Formula & Space group & lab value & Functional & Calculated band gap Eg [eV] \\
\hline
LaP3O9 & C2221 & - & HSE & 7.51 \\
HOF & P2_12_12_1 & - & HSE06+D3 & 6.32 \\
LuHfO3F & P-1 & - & HSE & 6.25 \\
Br2Cl & C2 & - & r2SCAN+D4 & 1.77 \\
Rb2AgSbI6 & R-3 & - & HSE & 1.37 \\
LiV2O6H & P2/c & - & HSE & 3.92 \\
SrPd2Ga3 & P6/mmm & - & r2SCAN+rVV10 & 0.00 \\
LiCdInSe3 & Cm & - & G0W0 with spin-orbit coupling & 2.38 \\
BaHgO2 & P21212 & - & GGA-PBEsol & 2.49 \\
Sc2WO6 & P321 & - & DD-r2SCANH with spin-orbit coupling & 5.12 \\
Sr2PtGaGe2 & Fmmm & - & r2SCAN+rVV10 & 0.00 \\
Tl2Mo2O7 & P-1 & - & G0W0 with spin-orbit coupling & 4.96 \\
NaInTeSe & I2_12_12_1 & - & r²SCAN & 1.86 \\
Rb4Zr3Se14 & C2/c & - & HSE & 2.25 \\
Zr5NiSb9 & P4/n & - & r²SCAN & 0.00 \\
SrBi3 & Pm-3n & SrBi3 (Pm-3m): band gap = 0 eV (a metal, no gap) & GGA-PBE & 0.00 \\